Calculated properties

We ran LDA on a neutral missing indium atom (V_In) in Ba2Pd3In intermetallic in R-3m, no. 166 (24-atom simulation cell, with respect to the elemental phases) (remark: doubtful: it includes the strain energy of another functional's geometry) and found that its defect formation enthalpy ΔH_f is 2.00 eV. When Cl1 Cs1 O2 Rb1 in Cm, no. 8 is calculated with r2SCAN, the minimum distance between any two atoms is 1.334 angstrom. When cobalt gallium selenide (Co4GaSe8) in F-43m, no. 216 is calculated with PBEsol, the theoretical electronic band gap is 0.00 eV. When Ti2ZrMoSeS7 in Cm is calculated with r2SCAN, the DOS within ~0.4 eV of E_F is 0.295 states/eV per atom, the near-E_F spin polarization is 71.28 % and the largest single-site spin moment (m_max) is 1.349 μ_B. We ran r2SCAN on the (001) surface plane of magnesium cadmium oxide (MgCdO2) in Pmmn, no. 59 (thickness t = 12.8 Å) and found that its γ_surf is 1.36 J m⁻². When SrRh2Zn2 in I4/mmm is calculated with HSE06 (remark: doubtful: the average over energy may be far from the value at the Fermi level itself, and can even change the other way), the DOS within ~0.4 eV of E_F is 0.333 states/eV per atom. When a neutral scandium antisite on the nickel site (Sc_Ni) (4-fold site) in scandium nickel phosphide (ScNi6P4) in P-6m2, no. 187 (33-atom simulation cell, with respect to the elemental phases) is calculated with HSE06 (remark: doubtful: it includes the strain energy of another functional's geometry), the defect formation enthalpy ΔH_f is 0.80 eV. When a neutral missing bismuth atom (V_Bi) in Bi1 In2 P1 in I-42d, no. 122 (32-atom simulation cell, with respect to the elemental phases) is calculated with LDA (remark: doubtful: it includes the strain energy of another functional's geometry), the defect formation enthalpy ΔH_f is 2.45 eV. When MgScAu4Al2 intermetallic in R-3m, no. 166 is calculated with PBEsol, the DOS within ~0.4 eV of E_F is 0.372 states/eV per atom. We ran r2SCAN+SOC on the (10-10) surface of CaPt2In in P63/mmc (3.9 Å film) and found that its work function φ is 3.41 eV. When a Hg-on-Sc substitution (site 1 of 4) in scandium hafnium titanium oxide Sc4HfTiO10 in Cm, monoclinic (1 of 12 replaced) is calculated with r2SCAN+D3(BJ)-ATM, the net spin magnetic moment per cell is 1 μ_B and the largest single-site spin moment (m_max) is 0.294 μ_B. When a neutral missing sulfur atom (V_S) (site 2 of 8) in zirconium tungsten molybdenum sulfide (Zr2WMoS8) in Pm, no. 6 (24-atom host supercell) is calculated with vdW-DF, the DOS within ~0.4 eV of E_F is 0.488 states/eV per atom. We ran r2SCAN+SOC on a copper-on-palladium substitution (Cu_Pd) in Sc4Ru3Pd intermetallic in P4/mmm, no. 123 (1 of 4 replaced) and found that its DOS within ~0.4 eV of E_F is 0.507 states/eV per atom. When a sheet of Cr3CoTe8 in C2/m (2 layers) is calculated with r2SCAN+rVV10, the energy of cleavage is 0.50 J m⁻². We ran LDA on Cl1 Cs1 F1 in I4/mmm, no. 139 and found that its average electron effective mass is 1.73 m_e. When nickel silicide (Ni2Si) in Pmmn, no. 59 is calculated with r2SCAN, the lattice parameter a is 2.705 angstrom, the cell length b is 3.749 angstrom and the lattice parameter c is 6.378 angstrom. When a neutral missing beryllium atom (V_Be) in rubidium beryllium fluoride (RbBe2F5) in C2, no. 5 (32-atom simulation cell, with respect to the elemental phases) is calculated with SevenNet-0+D3(BJ) (machine-learned potential), the defect formation enthalpy ΔH_f is 10.13 eV. When the (100) surface plane of LaCoAl intermetallic in Pbcm, no. 57 (thickness t = 5.6 Å) is calculated with HSE06 (remark: doubtful: it includes the strain energy of another functional's geometry), the γ_surf is 0.56 J m⁻². We ran LDA on a neutral As vacancy (8-fold site) in Ba2Cd2As3 in C2/m (42-atom cell) and found that its theoretical energy separation between the highest filled and lowest empty states is 0.000 eV. We ran r2SCAN+SOC on the (100) surface plane of ScPtIn2 intermetallic in I4/mmm, no. 139 (thickness t = 9.0 Å) (remark: doubtful) and found that its DOS within ~0.2 eV of E_F is 0.497 states/eV per atom. When the (110) surface plane of HfFeIrGa intermetallic in F-43m, no. 216 (thickness t = 4.3 Å) is calculated with r2SCAN+SOC, the work function φ is 4.20 eV. When the (10-10) surface plane of manganese germanide (Mn2Ge) in P63/mmc, no. 194 (thickness t = 10.7 Å) is calculated with LDA, the DOS within ~0.2 eV of E_F is 1.006 states/eV per atom, the near-E_F spin polarization is -13.55 % and the largest single-site spin moment (m_max) is 3.874 μ_B. When a (100)-oriented film of calcium ruthenium copper silicide (CaRuCuSi2) (ca. 8 Å thick, outermost calcium exchanged for strontium) is calculated with BLYP, the DOS within ~0.2 eV of E_F is 0.584 states/eV per atom. We ran WC on the (110) surface plane of VW3 intermetallic in Fm-3m, no. 225 (thickness t = 4.4 Å) (remark: doubtful) and found that its DOS within ~0.2 eV of E_F is 1.216 states/eV per atom. We ran HSE06 on a selenium-on-boron substitution (Se_B) in niobium boride (Nb3B2) in P4/mbm, no. 127 (1 of 12 replaced) and found that its DOS within ~0.4 eV of E_F is 0.239 states/eV per atom. We ran ωB97X on a palladium-on-silicon substitution (Pd_Si) in B20 RuSi (dopant: Pd, 6.25%) (remark: doubtful) and found that its theoretical width of the largest electronic gap close to E_F is 3.724 eV and its theoretical energy separation between the highest filled and lowest empty states is 3.724 eV. Measurements on undoped RuSi (P213) find a band gap of 0.26 eV (electrical transport). We ran r2SCAN on the (100) surface plane of Cl2 H3 Rb5 in C2/m, no. 12 (thickness t = 18.7 Å) and found that its theoretical electronic band gap is 2.49 eV. We ran rev-vdW-DF2 on the (101) surface plane of Nb4Sn3 intermetallic in I4/mmm, no. 139 (thickness t = 7.0 Å) (remark: doubtful: it includes the strain energy of another functional's geometry) and found that its γ_surf is 1.73 J m⁻². We ran SOGGA on In1 La3 Ni1 S6 Sb1 in P1, no. 1 (short dopant–dopant distance) (remark: not the ground state; doubtful: the moment doesn't fit the electron count, so bands are partly filled on this k-mesh) and found that its net spin magnetic moment per cell is 3.761 μ_B and its largest single-site spin moment (m_max) is 1.157 μ_B. We ran PBEsol on the (100) surface plane of nickel germanide (Ni3Ge) in I4/mmm, no. 139 (thickness t = 3.6 Å) and found that its theoretical electronic band gap is 0.00 eV. We ran SCAN+rVV10 on the (010) surface of CdSiPAs in Cc (12.2 Å film) and found that its E_vac − E_CBM is 4.31 eV. We ran r2SCAN+D3(BJ) on a neutral missing boron atom (V_B) in bandylite (H4CuBO4Cl) (44-atom simulation cell, with respect to the elemental phases) and found that its defect formation enthalpy ΔH_f is 10.39 eV.